DFT results

When tetragonal lanthanum rhodium antimonide (LaRhSb) in I4$_1$md, tetragonal is calculated with r2SCAN+rVV10, the B$_0$ is 101 GPa.

We ran r²SCAN on orthorhombic hafnium titanium nitride (Hf$_2$TiN) in Immm, orthorhombic and found that its ω$_p$ is 3.62 eV, its root mean square (RMS) electron velocity on the Fermi surface is 4.26 ×10⁵ m/s, its interconnect figure of merit ρλ is 16.6 ×10⁻¹⁶ Ω m², its lowest Drude plasma frequency is 2.85 eV, its largest principal plasma frequency is 4.66 eV and its electrical resistivity times electron mean free path (ρ·λ) for transport along the best axis is 9.61 ×10⁻¹⁶ Ω m².

When CsAgSiO3 in C2/m is calculated with r²SCAN, the b-axis hole effective mass is 0.47 m_e and the hole effective mass m$_h$* at 20° from the (001) normal is 14 m_e.

We ran r2SCAN+U on Y2NiMnO6 in P21/c and found that its site-projected magnetic moment of Ni is 1.65 Bohr magnetons and its site-projected magnetic moment of Mn is 2.71 Bohr magnetons. As measured, it has an ordered moment of 1.77 μB (for Ni, 10 K, neutron powder diffraction) and an ordered moment of 3.12 μB (for Mn, 10 K, neutron powder diffraction).

We ran r²SCAN on monoclinic Rh-Pt-Ga compound Rh$_6$PtGa in C2/m, monoclinic and found that its 450 nm reflectance is 72 %, its 550 nm reflectance is 76 %, its 633 nm reflectance is 79 % and its 650 nm reflectance is 79 %.

We ran r2SCAN+U on tetragonal scandium vanadium oxide (ScV$_2$O$_4$) in I4$_1$/amd, tetragonal and found that its number of 3d electrons per scandium atom in filled states is 1.3, its mean energy of the filled scandium 3d states measured from the Fermi level is -5.61 eV, its number of 3d electrons per vanadium atom in filled states is 3.3, its mean energy of the filled vanadium 3d states measured from the Fermi level is -2.40 eV, its number of 2p electrons per oxygen atom in filled states is 5.0 and its mean energy of the filled oxygen 2p states measured from the Fermi level is -5.41 eV.

We ran r2SCAN+U shifted to the HSE06 gap on tetragonal FeKCl$_2$F in P4/mmm, tetragonal and found that its direct-transition absorption onset at α = 1 × 10⁴ cm⁻¹ is 5.47 eV, its calculated absorption threshold measured from the band-gap energy is 1.36 eV, its direct-transition absorption onset at α = 10 × 10⁴ cm⁻¹ is 5.85 eV, its 589 nm absorption coefficient due to k-conserving transitions is 0.00 per μm and its theoretical maximum power conversion efficiency of a 0.5 μm thick solar cell from direct absorption is 0.0 %.

When orthorhombic La-Y-Sc compound La$_3$Y$_2$Sc in Cmmm, orthorhombic is calculated with r²SCAN, the calculated bandgap energy is 0.00 eV.

We ran r2SCAN+rVV10 on monoclinic C$_5$H$_6$N$_4$O in P2$_1$/c, monoclinic and found that its number of 2p electrons per carbon atom in filled states is 2.3, its centroid of the occupied C 2p PDOS (E$_{VBM}$ = 0) is -5.56 eV, its number of 1s electrons per hydrogen atom in filled states is 0.5, its centroid of the occupied H 1s PDOS (E$_{VBM}$ = 0) is -6.74 eV, its number of 2p electrons per oxygen atom in filled states is 4.5 and its centroid of the occupied O 2p PDOS (E$_{VBM}$ = 0) is -4.59 eV.

When hexagonal Nb-V-Ni compound Nb$_2$V$_3$Ni in P6$_3$/mmc, hexagonal is calculated with r²SCAN, the lightness (L*) is 82, the CIE a* is -2, the b* (CIELAB color) is 3 and the chroma (C*$_{ab}$) is 4.

We ran r2SCAN+rVV10 on trigonal strontium copper telluride (SrCu$_2$Te$_2$) in P-3m1, trigonal and found that its energy spacing of the two uppermost valence bands is 0.00 eV.

When GdSiTe3 in R-3 is calculated with r2SCAN+rVV10, the energy separation to the next valence band of the same spin is 0.00 eV.

When cubic manganese cobalt nickel antimonide (MnCoNiSb) in F-43m, cubic is calculated with r²SCAN, the site-projected magnetic moment of Mn is 3.83 Bohr magnetons, the site-projected magnetic moment of Co is 1.61 Bohr magnetons, the site-projected magnetic moment of Ni is 0.55 Bohr magnetons and the site-projected magnetic moment of Sb is 0.05 Bohr magnetons.

We ran r²SCAN on Ag4AuGa3 in I4/mmm and found that its shortest Ag–Ag bond length is 2.84 Å, its nearest-neighbour bond length d(Au–Ga) is 2.84 Å and its shortest Ga–Ga bond length is 2.84 Å.

We ran r²SCAN on cubic Hf-Pd-Pt-In compound HfPdPtIn in F-43m, cubic and found that its number of 5s electrons per indium atom in filled states is 1.1, its mean energy of the filled indium 5s states measured from the Fermi level is -6.81 eV, its number of 5p electrons per indium atom in filled states is 2.4 and its mean energy of the filled indium 5p states measured from the Fermi level is -3.67 eV.

We ran r2SCAN shifted to the HSE06 gap with spin–orbit coupling on Rb2U3O8(TeO3)2 in P-1 and found that its principal index of refraction at λ = 589 nm with vibration direction 8° from c is 1.85, its n (λ = 589 nm, E at 45° to b) is 1.92 and its real part of the refractive index at 589 nm with the electric field 32° off the a axis is 1.96.

When monoclinic MgCs$_2$GeO$_4$ in Pc, monoclinic is calculated with r²SCAN, the ⟨q$_{Bader}$⟩(Cs) is 0.84 e, the ⟨q$_{Bader}$⟩(Mg) is 1.75 e, the ⟨q$_{Bader}$⟩(Ge) is 2.44 e and the ⟨q$_{Bader}$⟩(O) is -1.47 e.

When monoclinic cesium actinium oxide (Cs$_4$AcO$_4$) in C2/m, monoclinic is calculated with r2SCAN+rVV10, the energy separation to the next valence band of the same spin is 0.00 eV.

When ScHf3Zr3 in P63/m is calculated with r²SCAN, the average Bader volume per Sc atom is 13.5 Å^3, the average Bader volume per Hf atom is 25.5 Å^3 and the average Bader volume per Zr atom is 23.7 Å^3.

We ran r2SCAN+U on YBiFe6(BO3)8 in P2 and found that its conduction-band effective mass is 43.00 m_e.

When Mg2HgZnS4 in I-42m is calculated with r²SCAN, the number of 5d electrons per mercury atom in filled states is 10, the centroid of the occupied Hg 5d PDOS (E$_{VBM}$ = 0) is -5.83 eV, the number of 3d electrons per zinc atom in filled states is 10, the centroid of the occupied Zn 3d PDOS (E$_{VBM}$ = 0) is -5.68 eV, the number of 3p electrons per sulfur atom in filled states is 5.3 and the centroid of the occupied S 3p PDOS (E$_{VBM}$ = 0) is -1.89 eV.

When monoclinic sodium nickel fluoride (Na$_2$Ni$_3$F$_8$) in C2/m, monoclinic is calculated with r2SCAN+U, the number of 3d electrons per nickel atom in filled states is 8.2, the centroid of the occupied Ni 3d PDOS (E$_{VBM}$ = 0) is -1.64 eV, the number of 2p electrons per fluorine atom in filled states is 5.7 and the centroid of the occupied F 2p PDOS (E$_{VBM}$ = 0) is -2.93 eV.

When Sb-121 Moessbauer spectrometry of trigonal tin antimonide (SnSb$_{11}$) in P3m1, trigonal is calculated with r2SCAN+rVV10, the ⟨δ⟩ relative to InSb is -2.49 mm/s.

When monoclinic barium strontium aluminum arsenide (BaSr$_2$Al$_2$As$_4$) in C2/m, monoclinic is calculated with r2SCAN+rVV10, the volume is 29.1 Å^3/atom.